## Ti₂SiSn [I4̄m2]
PET-OMat-S (machine-learned potential) results
lowest zone-center optical phonon frequency (negative if imaginary): 111.3 cm⁻¹

## tin silicide SnSi₇ [Cm]
PET-OMat-S (machine-learned potential) results
remark: without LO-TO splitting
highest Γ-point phonon frequency: 494 cm⁻¹

## Ca-Cu-In compound CaCu₄In [F4̄3m], under uniaxial strain of +0.75% in the [001] direction
PET-OMat-S (machine-learned potential) results
lowest zone-center optical phonon frequency (negative if imaginary): 97.69 cm⁻¹

## Sc2Ag3 [I4/mmm], at 7.5 GPa
r2SCAN meta-GGA results
lowest zone-center optical phonon frequency (negative if imaginary): 101.7 cm⁻¹

## Al₂PdIr₂FeTi₂ [P4̄m2], +2% (001) biaxial strain
GGA-PBEsol results
net magnetization: 0.06 μ_B/atom

## Al₄InAsSb₄ [R3m]
vdW-DF3-opt1 results
computed Eg^dir: 0.355 eV

## Li2CaTiO4 [I-42m]
LDA+U results
remark: without LO-TO splitting
highest Γ-point phonon frequency: 692 cm⁻¹

## SiP [C2/m], +1.5% uniaxial strain along [010]
r2SCAN+D4 results
computed Eg^dir: 1.151 eV
lab value: unstrained SiP (Cmc21): band gap 1.71 eV

## ZnPb₄S₃Se₂ [I4mm]
GGA-PBEsol results
remark: doubtful: the gap is so narrow that the bands may be inverted
electron effective mass m*: 0.22 m_0

## anti-NiAs-type niobium(III) nitride, uniaxial [11̄00] strain of +1.5%, laterally clamped
HISS results
computed energy gap: 0.00 eV
lab value: unstrained NbN (phase not stated): band gap 0 eV (a metal, no gap)

## 1T-tantalum(IV) selenide, under uniaxial strain of +2% in the [11̄00] direction
r2SCAN+rVV10 results
mean density of states in a window of roughly ±0.2 eV centred on EF: 0.542 states/eV per atom
⟨vF⟩: 5.083 10⁵ m/s
E_strained − E_unstrained: 3.620 meV atom⁻¹
σ (uniaxial, tension positive): 2.465 GPa

## Ti3Pd [Pm-3n]
HSE06 hybrid DFT results
remark: doubtful: it includes the strain energy of another functional's geometry
formation energy from the elements: -0.36 eV/atom

## 4H hexagonal metallic silver
MACE-MPA-0 (machine-learned potential) results
cell volume per atom: 18.0 A^3/atom
lab value: volume 18.04 Å³/atom (diffraction)

## YTaAs [I4/mmm], +1.5% biaxial strain in the (001) plane
r2SCAN meta-GGA results
cell volume per atom: 20.8 A^3/atom

## La₄GePTe₂ [P2/m]
GGA-PBEsol results
cell volume per atom: 30.4 A^3/atom

## Sr-Mg-Ag-Sn compound SrMgAgSn₂ [I4̄m2], under uniaxial strain of +3% in the [001] direction
AM05 results
computed energy gap: 0.00 eV